Simulation summary

1. BAs [Fm-3m, #225]: GFN1-xTB (tight binding) volume 11.5 Å³ per atom; vs experiment: BAs (F-43m): volume 13.63 Å³/atom (diffraction)
2. MoS2, sheet, uniaxial Δa/a0 = -2%, with a the shortest lattice vector: DFT-PBE ionization energy 5.92 eV
3. Y4As2Se3 [P-6m2, #187]: DFT (LDA) formation energy -1.45 eV per atom
4. GeSi11 [C2, #5]: DFT (LDA) (remark: doubtful) electron effective mass 0.28 electron masses
5. PbSi2C3 [P3m1]: GW (G0W0@PBE) calculated band gap 1.10 eV
6. BaSrHfSnO6 [F-43m]: SevenNet-l3i5 (machine-learned potential) volume 14.4 Å³ per atom
7. NaFeAs [P4/nmm, #129], (001) plane strained biaxially by +2.4%, remaining dimensions unchanged: MS2 density of states within about 0.2 eV of the Fermi level 0.461 states/eV per atom
8. PbMn2SeTe2 [Imm2, #44]: DFT (r2SCAN) hole mass (harmonic mean over directions) 0.514 m_e, largest spin moment on one atom 4.449 μB